1. GaSnO3 [P-31m]: r2SCAN atomic volume 14.7 Å3/atom
2. orthorhombic Pd2 W1 [Immm], +3% biaxial strain in (001), no Poisson relaxation: r2SCAN average nearest-neighbor distance 2.728 angstrom, smallest first-neighbour distance of palladium 2.721 angstrom, distance from Pd to its farthest first-shell neighbor 2.835 angstrom
3. CsRb3Na2P2 [P3m1]: PBEsol (remark: doubtful) hole effective mass (harmonic mean over directions) 2.438 m0
4. tetragonal Al1 Ga2 N3 [I-4m2], uniaxial strain ∥ [110]: +1.6%, transverse dimensions constant: HSE06 calculated VBM–CBM gap 3.60 eV; vs measured: Al1 Ga2 N3 (alloy, P63mc): band gap 4.09 eV (film, photoluminescence peak)
5. tetragonal Cl4 Cu1 Ga1 [I-4], +2% biaxial strain in (001), no Poisson relaxation: PBEsol strain energy 0.697 meV/atom, direction-averaged in-plane stress σip (positive for tension) 0.208 GPa
6. Zr2NbVN4 [P3m1]: MS-B86bl atomic volume 10.9 Å3/atom
7. LaAg5F8 [I-4m2]: PET-MAD-S 1.6 (machine-learned potential) atomic volume 15.3 Å3/atom
8. tetragonal At2 Cs1 Fr1 [P4/mmm], under biaxial strain of +0.8% in the (001) plane: PET-MAD-S 1.6 (machine-learned potential) strain energy 0.352 meV/atom, direction-averaged in-plane stress σip (positive for tension) 0.122 GPa
9. Pb3SnO6 [R-3], +1% uniaxial strain along [11-20]: HSE06 calculated VBM–CBM gap 1.65 eV
10. orthorhombic Cd3 Cu1 [Pmm2]: PET-OMAD-S (machine-learned potential) GH 34.53 GPa, Young's modulus (Voigt–Reuss–Hill average) 91.15 GPa, Poisson's ratio (Hill) 0.320, aggregate compressional wave velocity VP 3.729 km s⁻¹, speed of sound (shear waves, polycrystal) 1.920 km s⁻¹, Debye temperature ΘD from the average sound velocity 245.3 K
11. monoclinic Ca1 O5 Te1 Zn1 [C2/c]: GW (G₀W₀@HSE06) calculated VBM–CBM gap 5.01 eV
12. monoclinic Ag4 Ba1 Y1 [C2/m]: PET-OMat-S (machine-learned potential) highest Gamma-point phonon wavenumber of the calculated cell 144.2 cm-1
13. orthorhombic Ge3 Ti2 Zn1 [Amm2], under biaxial strain of -1% in the (100) plane: LDA density of states N(E) averaged over approximately EF ± 0.2 eV 0.516 states/eV per atom
14. monoclinic As1 Cs1 H2 [C2]: PBEsol speed of sound (shear waves, polycrystal) 1.460 km s⁻¹, Debye temperature ΘD from the average sound velocity 171.4 K
15. LiBiS2 [R-3m]: WC E_f -0.61 eV/atom
16. LaTiPt2Al [I-4m2], on the lattice of SrTiPt2Al: HSE06 calculated VBM–CBM gap 0.00 eV